Computed values

Task: estimate the PBE+D3(BJ) result for La2Cl3I3 (Amm2) (remark: without LO-TO splitting).
Answer: highest zone-center phonon 213 cm⁻¹

Task: estimate the PET-OMat-S+D3(BJ) (machine-learned potential) result for Cd2SeTe (R3m) (-2.4% biaxial strain in the (0001) plane) (remark: without LO-TO splitting).
Answer: highest zone-center phonon 181 cm⁻¹

Q: What does PET-OMAD-S (machine-learned potential) give for trigonal Hg$_3$S$_2$Se (P3m1) (P = 2 GPa) (remark: without LO-TO splitting)?
A: The highest zone-center phonon is 283 cm⁻¹.

Q: What does DFT-PBE give for orthorhombic AlSb (Pmmn) (+0.8% (100) biaxial strain) (remark: without LO-TO splitting)?
A: The highest zone-center phonon is 197 cm⁻¹.
Experiment gives unstrained AlSb (F-43m) a highest zone-centre phonon of 319 cm⁻¹ (infrared reststrahlen reflectivity).